First-principles data

InO(OH) in Pmn21 / r²SCAN / volume: 10.0 Å³ per atom [lab value: volume 9.80 Å³/atom (diffraction)]
Li3AlF6 in C2/m / r²SCAN / volume: 9.9 Å³ per atom
ScMgCuAsP in P3m1 / r²SCAN / volume: 18.1 Å³ per atom
NaDyTi2O6 in P21/m / r²SCAN / volume: 10.9 Å³ per atom
Li5Ca4MgAs5 in R3m / r2SCAN+rVV10 / volume: 20.2 Å³ per atom
Rb3(CN)2Br in P-3m1 / r²SCAN / volume: 30.5 Å³ per atom
Cu2Al3TaS8 in R-3m / r²SCAN / volume: 17.8 Å³ per atom
La2Al3Ge4 in Cmce / r²SCAN / volume: 20.8 Å³ per atom
CsCuSnS3 in P2221 / r²SCAN / volume: 25.4 Å³ per atom
Tl2PtS2 in Cmce / r2SCAN+rVV10 / volume: 23.3 Å³ per atom
orthorhombic Fe2P / r²SCAN / volume: 11.1 Å³ per atom [lab value: Fe2P (P-62m): volume 11.46 Å³/atom (295 K, diffraction)]
LaBi3S6 in Pmn21 / r2SCAN+rVV10 / volume: 25.0 Å³ per atom
YAgS2 in I41md / r2SCAN+rVV10 / volume: 21.6 Å³ per atom
NbAs in Fm-3m, no spin / r²SCAN / volume: 18.2 Å³ per atom [lab value: NbAs (I41md): volume 17.39 Å³/atom (diffraction)]
YPt3H in Pm-3m / r²SCAN / volume: 14.3 Å³ per atom
K2GeH6 in Fm-3m / r2SCAN+rVV10 / volume: 13.1 Å³ per atom
SbSeBr in Pnma / optB86b-vdW / volume: 28.8 Å³ per atom
K3Ta(O2)4 in I-42m / r²SCAN / volume: 15.0 Å³ per atom
SbTeBr in Pnma / r2SCAN+rVV10 / volume: 32.8 Å³ per atom
Mg2ZnTe in Fm-3m / r2SCAN+rVV10 / volume: 22.5 Å³ per atom
Cs2NbSbO6 in P21/m / r²SCAN / volume: 20.3 Å³ per atom
Ga4GeS4 in I-4 / r2SCAN+rVV10 / volume: 21.8 Å³ per atom
Cu2Sb in I4/mmm / r²SCAN / volume: 16.1 Å³ per atom [lab value: Cu2Sb (P4/nmm): volume 16.28 Å³/atom (diffraction)]
CsRuPt3P2 in I4/mmm / r²SCAN / volume: 20.7 Å³ per atom